ordered Ba0.5Sr0.5O2 (space group No. 65), biaxially strained by -1% in the (100) plane
functional: GGA-PBEsol
lowest optical-branch frequency at the BZ center (negative for an imaginary mode): -143.5 1/cm
mean clamped-ion dielectric constant: 3.555
long-wavelength refractive index n_∞ averaged over polarisation directions: 1.885

W2NbC2N (space group No. 38)
functional: DFT-LDA
volume per atom: 10.4 A^3/atom

Ga2NiRh3 (space group No. 164), [0001]–[11-20] shear strain: +0.75%
functional: GGA-PBEsol
remark: without LO-TO splitting
highest phonon wavenumber at q = 0 (without LO–TO splitting): 247 1/cm

LuNbS3O (space group C2)
functional: GGA-PBEsol
electron effective mass m*: 0.89 m₀

ZrKF5 (space group No. 71)
functional: DFT-LDA
volume per atom: 18.8 A^3/atom
expt.: ZrKF5 (P-1): volume 13.64 Å³/atom (293 K, diffraction)

Zr2S (space group Cmcm)
functional: r²SCAN
length of lattice vector a: 3.444 angstrom
unit-cell edge length b: 5.972 angstrom
unit cell dimension c: 11.93 angstrom
crystal density: 5.810 g/cc
avg. NN distance r_NN: 2.653 angstrom
average distance d_avg from S to the 6 nearest atoms: 2.654 angstrom

AlCu2BSe4 (space group No. 82), [001] axis strained uniaxially by -1.5%
functional: GW (G0W0 from r²SCAN)
calculated lowest direct bandgap: 2.230 eV

Pb2Sn2SeSTe2 (space group Pm)
functional: r²SCAN+rVV10
volume per atom: 29.7 A^3/atom

Mo3Nb5 (space group No. 65)
functional: r²SCAN+SOC
volume per atom: 17.0 A^3/atom

SnSiO4 (space group I-4), +3% biaxial strain in the (001) plane
functional: r²SCAN
calculated lowest direct bandgap: 4.141 eV

Zn3MgS2Se2 (space group No. 160)
functional: HSE
formation energy per atom: -0.81 eV/atom

SrAg2Zn (space group R-3m)
functional: HSE
formation energy per atom: -0.21 eV/atom

HfCu6Ga (space group P4/mmm)
functional: PET-OMat-S (machine-learned potential)
remark: without LO-TO splitting
highest phonon wavenumber at q = 0 (without LO–TO splitting): 207 1/cm

A15 V3Si
functional: PBEsol+DMFT
maximum dynamically screened moment of a d shell in the paramagnetic state: 0.271 μ_B
maximum equal-time d-shell moment: 1.872 μ_B
quasiparticle mass enhancement: 1.296

AlPtZr (space group No. 194)
functional: GGA-PBEsol
remark: without LO-TO splitting
highest phonon wavenumber at q = 0 (without LO–TO splitting): 324 1/cm

Ga2In2Se3Te (space group No. 8), biaxially strained by +1% in the (100) plane
functional: HSE06+D3(BJ)
calculated electronic band gap: 0.96 eV

GeCO2Cl (space group No. 12)
functional: TPSSh
calculated lowest direct bandgap: 3.549 eV

Cd4SnSiO8 (space group P2/m)
functional: r²SCAN
electron effective mass m*: 0.20 m₀

Ag3ZnCa6Ba2 (space group No. 107)
functional: MS-B86bl
electronic density of states near the Fermi level (within about 0.4 eV): 0.840 states/eV per atom

BiFrF6 (space group No. 148)
functional: WC
calculated lowest direct bandgap: 3.464 eV

InSe (space group No. 140)
functional: PET-OMAD-S (machine-learned potential)
maximum zone-centre phonon frequency ω_max of the modelled cell: 229.6 1/cm

Be6S5O (space group No. 157), biaxially strained by -0.8% in the (0001) plane
functional: PBEsol+D3(BJ)
remark: without LO-TO splitting
highest phonon wavenumber at q = 0 (without LO–TO splitting): 710 1/cm

Cu2SiSe3 (space group No. 44)
functional: HISS
remark: doubtful
calculated lowest direct bandgap: 1.048 eV

scheelite HfGeO4
functional: HISS
volume per atom: 10.2 A^3/atom
expt.: volume 10.34 Å³/atom (diffraction)